Calculated properties

Calculations on Al2 Fe1 Ir2 Pd1 Ti2 (space group P-4m2) with PBEsol+DMFT yield a maximum long-time d-shell magnetic moment in the paramagnetic phase of 0.591 Bohr magnetons, a largest unscreened (instantaneous) d-shell local moment of 1.759 Bohr magnetons and a quasiparticle mass enhancement of 1.457. Calculations on Bi1 Br6 Cs1 Sn1 (space group P-31m) with r2SCANh (remark: doubtful: it includes the strain energy of another functional's geometry) yield a relative energy vs. P312 ordering of 66.78 meV per atom. Calculations on Bi1 H1 Sr1 Zn1 (space group P3m1) with PET-OMat-S (machine-learned potential) yield an average volume per atom of 23.1 Å³ per atom. With r2SCAN, we obtain for Ca2 Cu2 O2 S2 Zn1 (space group I4/mmm) (-3% isotropic strain within the (100) plane) a hole effective mass m_h* harmonically averaged over directions of 0.701 m₀, a ΔE vs. the undeformed cell of 15.31 meV per atom and an average in-plane stress (σ_xx + σ_yy)/2 (tensile > 0) of -5.786 GPa. Calculations on Mg2 O7 Ta2 (space group C2/m) (-1.5% [100] uniaxial strain, lateral dimensions fixed) with HSE06 yield an absorption edge at α = 10 μm⁻¹ of 6.103 eV, a reflectance R at λ = 589 nm of 8.972 %, a 589 nm refractive index of 1.855, an absorption index k at 589 nm of 0.000, a 193 nm refractive index of 2.519 and an absorption index k at 193 nm of 0.440. Calculations on HfZr2S3Se3 (space group R3) (-1% uniaxial strain along [11-20]) with r2SCAN+D3(BJ) yield a cell parameter a of 6.423 angstrom, a lattice constant c of 18.09 angstrom, a crystal density of 5.383 g/cm³, a mean nearest-neighbour (NN) spacing of 2.579 angstrom, a shortest center-to-vertex distance in the Se coordination polyhedron of 2.656 angstrom and a longest Se–X distance (X = first-shell neighbor) of 2.692 angstrom. With PET-OMat-S (machine-learned potential), we obtain for Al1 Ir1 Mg1 Rh1 (space group F-43m) (+2% isotropic strain within the (001) plane) an average volume per atom of 14.6 Å³ per atom. Calculations on Cs3 Se4 Ta1 (space group I-42m) with PBEsol yield an average electron effective mass of 0.87 m₀. With PET-OMat-S (machine-learned potential), we obtain for Bi2 Rb2 S1 Sc2 (space group I4/mmm) a formation energy of -0.94 eV atom⁻¹. Calculations on Al4 Ga1 P4 Sb1 (space group R3m) with PET-OMAD-S (machine-learned potential) yield an average volume per atom of 21.9 Å³ per atom. With HSE06, we obtain for Al1 Mn2 S8 V3 (space group R-3m) an average volume per atom of 19.0 Å³ per atom. Calculations on C4H16Cl4FeN2 (space group P21/c) (0.5 GPa) with SevenNet-l3i5+D3(BJ) (machine-learned potential) yield an average volume per atom of 10.4 Å³ per atom. In experiments on C4H16Cl4FeN2 (P21/c) at ambient pressure, the volume is 11.92 Å³/atom (173 K, diffraction). With WC, we obtain for Co3 Nb2 Ru1 (space group R-3m) an electronic DOS in a window of about ±0.2 eV centered on the Fermi energy of 1.518 states/eV per atom. Calculations on C4 Nb1 W2 Zr1 (space group C2/m) with r2SCAN (remark: doubtful: the cells may differ in a second way, such as a distortion that only some of them made, so their differences needn't come from the stated change) yield a formation energy of -0.40 eV atom⁻¹. Calculations on Mg1 Te3 Zn2 (space group Cc) with MACE-MPA-0 (machine-learned potential) yield a formation energy of -0.62 eV atom⁻¹. Calculations on RuIr (space group Pmma) with r2SCAN yield a cell parameter a of 4.329 angstrom, a lattice parameter b of 2.721 angstrom, a lattice constant c of 4.726 angstrom, a crystal density of 17.50 g/cm³ and a mean nearest-neighbour (NN) spacing of 2.672 angstrom. With PBEsol, we obtain for F6 Ga1 K1 Ni1 (space group P312) (↑↑↓ spin order) a net magnetization of 0.07 μB/atom. Calculations on Au5 Cr3 (space group Cmmm) (6 GPa) with HSE06 (remark: not the ground state) yield an electronic DOS in a window of about ±0.2 eV centered on the Fermi energy of 0.272 states/eV per atom, a spin polarization around the Fermi energy of -4.54 % and a maximum local spin moment of 4.138 Bohr magnetons. Calculations on B6 N3 P1 Sb2 (space group P3m1) with PBEsol yield an electronic DOS in a window of about ±0.4 eV centered on the Fermi energy of 0.203 states/eV per atom. With HSE06, we obtain for CsK3S2 (space group Fmmm) an average volume per atom of 37.1 Å³ per atom. With r2SCAN, we obtain for As2 F2 Fe1 O8 V1 (space group P-1) a calculated band gap of 1.17 eV. Calculations on Re3S4Se2 (space group P3m1) with HSE06+D3(BJ) yield a calculated band gap of 0.00 eV. With PBEsol, we obtain for Be1 Cd1 Hg1 Se3 (space group Cm) an average volume per atom of 24.0 Å³ per atom. With r2SCAN, we obtain for cubic MgTi2O4 (-2.4% axial strain in the [111] direction) an average volume per atom of 10.7 Å³ per atom.